ULaCl<sub>6</sub> [No. 174] by HSE -> calculated minimum direct band gap 3.10 eV
PuInK<sub>2</sub>Cl<sub>6</sub> [No. 14] by r2SCAN+U -> calculated minimum direct band gap 2.03 eV, bandgap calculated with spin–orbit coupling (SOC) 1.80 eV
MnBi<sub>2</sub>K<sub>3</sub>Se<sub>6</sub> [No. 12] by HSE -> calculated minimum direct band gap 0.33 eV
NbCo<sub>3</sub>O<sub>8</sub> [No. 9] by HSE -> calculated minimum direct band gap 2.23 eV
HfBaSe<sub>2</sub>S [No. 123] by HSE -> calculated minimum direct band gap 1.44 eV, bandgap calculated with spin–orbit coupling (SOC) 0.90 eV, calculated direct band gap with SOC 1.21 eV
RhTeI [No. 11] by HSE -> calculated minimum direct band gap 1.39 eV, bandgap calculated with spin–orbit coupling (SOC) 0.92 eV, calculated direct band gap with SOC 1.26 eV
C<sub>4</sub>H<sub>12</sub>AlF<sub>5</sub>N<sub>10</sub> [No. 43] by HSE -> calculated minimum direct band gap 5.86 eV, bandgap calculated with spin–orbit coupling (SOC) 5.72 eV
Ba<sub>2</sub>HOBr [No. 67] by HSE -> calculated minimum direct band gap 4.83 eV, bandgap calculated with spin–orbit coupling (SOC) 4.44 eV
NpS<sub>2</sub>O<sub>8</sub> [No. 12] by r2SCAN+U -> calculated minimum direct band gap 1.84 eV, bandgap calculated with spin–orbit coupling (SOC) 1.88 eV
ordered FrGaSe<sub>0.5</sub>S<sub>1.5</sub> [No. 1] by r2SCAN+rVV10 -> calculated minimum direct band gap 3.32 eV, bandgap calculated with spin–orbit coupling (SOC) 3.28 eV, calculated direct band gap with SOC 3.29 eV
LiHfPtIn [F-43m] by HSE -> calculated minimum direct band gap 2.28 eV, bandgap calculated with spin–orbit coupling (SOC) 1.41 eV, calculated direct band gap with SOC 2.20 eV
CuC<sub>12</sub>N<sub>4</sub>H<sub>8</sub>Br<sub>2</sub> [No. 2] by HSE -> calculated minimum direct band gap 3.33 eV
VTaO<sub>5</sub> [No. 62] by GW (G0W0 from r2SCAN) -> calculated minimum direct band gap 4.02 eV, spectral weight of the quasiparticle peak at the VBM 0.72, quasiparticle weight at the conduction band minimum 0.75, bandgap calculated with spin–orbit coupling (SOC) 3.98 eV, calculated direct band gap with SOC 4.00 eV
MgN<sub>2</sub>O<sub>6</sub> [No. 29] by HSE -> calculated minimum direct band gap 5.73 eV, bandgap calculated with spin–orbit coupling (SOC) 5.71 eV
YSrBaSbO<sub>6</sub> [No. 16] by HSE -> calculated minimum direct band gap 5.61 eV, bandgap calculated with spin–orbit coupling (SOC) 5.61 eV, calculated direct band gap with SOC 5.61 eV
Ni<sub>2</sub>Cd<sub>2</sub>PbO<sub>6</sub> [No. 12] by r2SCAN+U -> calculated minimum direct band gap 0.73 eV, bandgap calculated with spin–orbit coupling (SOC) 0.74 eV
C<sub>2</sub>H<sub>6</sub>NiO<sub>6</sub> [No. 14] by r2SCAN+U+rVV10 -> calculated minimum direct band gap 4.70 eV
LiNaGeSe<sub>3</sub> [No. 63] by HSE -> calculated minimum direct band gap 1.09 eV, bandgap calculated with spin–orbit coupling (SOC) 0.86 eV
C14H14Br4O5 [P-1] by HSE -> calculated minimum direct band gap 4.60 eV, bandgap calculated with spin–orbit coupling (SOC) 4.56 eV
CrCs<sub>2</sub>Cl<sub>4</sub> [No. 64] by HSE -> calculated minimum direct band gap 3.22 eV
NiMg<sub>2</sub>SrF<sub>8</sub> [No. 65] by HSE -> calculated minimum direct band gap 6.50 eV
CuLaSrTlO<sub>5</sub> [No. 99] by HSE -> calculated minimum direct band gap 2.77 eV, bandgap calculated with spin–orbit coupling (SOC) 1.68 eV
Li4HfVO6 [C2] by HSE -> calculated minimum direct band gap 3.12 eV, bandgap calculated with spin–orbit coupling (SOC) 3.07 eV
C<sub>32</sub>H<sub>26</sub>CoF<sub>6</sub>N<sub>4</sub>O<sub>6</sub> [No. 2] by HSE -> calculated minimum direct band gap 3.10 eV
CaMnSe<sub>2</sub>O<sub>8</sub> [No. 119] by HSE -> calculated minimum direct band gap 5.05 eV
Ca3Gd4O9 [R3] by HSE -> calculated minimum direct band gap 5.21 eV
Tb3OsO7 [Cmcm] by HSE (remark: 4f levels left out) -> calculated minimum direct band gap 2.56 eV
Na2MnZr2Se6 [C2/m] by HSE -> calculated minimum direct band gap 1.64 eV
MoSr<sub>2</sub>Na<sub>3</sub>O<sub>6</sub> [No. 12] by HSE -> calculated minimum direct band gap 1.82 eV
Pb<sub>3</sub>RaCl<sub>8</sub> [No. 221] by HSE -> calculated minimum direct band gap 4.77 eV, bandgap calculated with spin–orbit coupling (SOC) 3.73 eV, calculated direct band gap with SOC 4.19 eV
rocksalt TlBr [No. 225] by r2SCAN+rVV10 -> calculated minimum direct band gap 2.29 eV, bandgap calculated with spin–orbit coupling (SOC) 2.05 eV [observed: TlBr (Pm-3m): smallest direct gap = 3.05 eV (optical), band gap = 2.63 eV (single crystal, luminescence excitation spectra)]
Ra2VCl6 [P21/c] by HSE -> calculated minimum direct band gap 3.89 eV, bandgap calculated with spin–orbit coupling (SOC) 3.77 eV